Simulation summary

| crystal | space group | case | functional | remark | calculated band gap [eV] | measured |
|---|---|---|---|---|---|---|
| WMoTe4 | Pmn21 | +1% biaxial strain in the (001) plane, other dimensions held | optB88-vdW | - | 0.00 | - |
| ScAlSi2O7 | C2 | +1.5% biaxial strain in the (100) plane, other dimensions held | GLLB-SC | - | 8.03 | - |
| CdZnS2 | Pm | -0.75% biaxial strain in the (001) plane | HSE06@PBE | - | 2.39 | - |
| polar orthorhombic ZrO2 | - | - | DFT-HSE06 | - | 5.55 | ZrO2 (phase not stated): band gap 5.8 eV (indirect) |
| monoclinic CoNiGeSi | Pm, no. 6 | uniaxial strain ∥ [100]: -1.6% | DFT-PBE | - | 0.00 | - |
| YAlN2 | R3m | - | HSE06@PBE | - | 2.99 | - |
| sphalerite ZnSe | - | - | PBE0 | - | 2.84 | band gap 2.58 eV (298 K, direct) |
| MnFeGe2 | P6/mmm | +1% biaxial strain in the (0001) plane, other dimensions held | DFT (LDA) | - | 0.00 | - |
| YbTe | Fm-3m | on the lattice of EuTe | DFT-HSE06 | 4f levels left out | 2.22 | unstrained YbTe (Fm-3m): band gap 1.8 eV (from the 4f states to the 5d bands, at an unstated temperature) |
| La2ScAlO6 | P4/mmm | - | HSE03 | - | 4.07 | - |
| 4H-ZnS | - | - | PBEsol+D3(BJ) | - | 1.90 | band gap 3.85 eV (4H) |
| tetragonal HfZrSe4 | I-4m2, no. 119 | - | DFT-HSE06 | doubtful: the step to a band edge, which was taken from another method's bands, may not hold here | 0.48 | - |
| orthorhombic Ti2GeO6 | C222, no. 21 | uniaxial strain ∥ [100]: +1.2% | GLLB-SC | - | 6.30 | - |
| cubic Ag4I3Cl | Pm-3m, no. 221 | - | DFT-HSE06 | - | 1.53 | - |
| monoclinic W3Ag | P2/m, no. 10 | - | RPBE | - | 0.00 | - |
| Pb2SnTiO6 | Fm-3m | - | DFT-r2SCAN | - | 3.02 | - |
| Ir2NiCuAl4 | Cmmm | -1.2% uniaxial strain along [010] | DFT (LDA) | - | 0.00 | - |
| orthorhombic InAlPSb | Pmm2, no. 25 | +1.5% biaxial strain in (010), no Poisson relaxation | GW (G₀W₀@PBE) | - | 0.68 | - |
| Ag3AsO3 | R3c | -1% biaxial strain in the (0001) plane | AM05 | - | 1.90 | - |
| In3P2As | Imm2 | - | DFT-r2SCAN | - | 0.68 | - |
| orthorhombic CrVO4 | Cmcm | -1% uniaxial strain along [001] | DFT-PBE | - | 0.59 | CrVO4 (Cmcm): optical gap 2.62 eV (from a Tauc plot for direct transitions, at room temperature, by optical absorption, on a pressed polycrystalline pellet) |
| monoclinic MgAl | P2/m, no. 10 | uniaxial strain ∥ [001]: -0.5% | DFT-PBEsol | - | 0.00 | unstrained MgAl (phase not stated): band gap 0 eV (metallic, no gap) |
| monoclinic HfSnO4 | P21/c, no. 14 | - | DFT-r2SCAN | - | 3.33 | - |
| rhombohedral ZrWN2 | R-3m, no. 166 | - | WC | - | 0.00 | - |
| rhombohedral HfTi4C2N3 | R3m, no. 160 | under biaxial strain of -1% in the (0001) plane | DFT-r2SCAN | - | 0.00 | - |
| orthorhombic W3MoO12 | Pmm2, no. 25 | - | HSE06@PBE | - | 1.97 | - |
| La2Si2O7 | P21/m | +1% biaxial strain in the (001) plane | DFT-PBEsol | - | 4.89 | - |
| wüstite (FeO) | - | under biaxial strain of +2.4% in the (111) plane | WC | - | 0.00 | - |
| orthorhombic TaSbO5 | Cmcm, no. 63 | - | PBE0@PBE | - | 4.58 | - |
| C15 HfZn2 | Fd-3m, no. 227 | - | DFT-PBE | - | 0.00 | band gap 0 eV (cubic Laves, MgCu2 type, a metal, no gap) |
| monoclinic InGa3AlAs5 | C2, no. 5 | C2-ordered, unlike-pair fraction 40% | HSEsol | - | 1.26 | - |
| tetragonal CdSnO2 | P4mm, no. 99 | - | HSE06@PBE | - | 1.11 | - |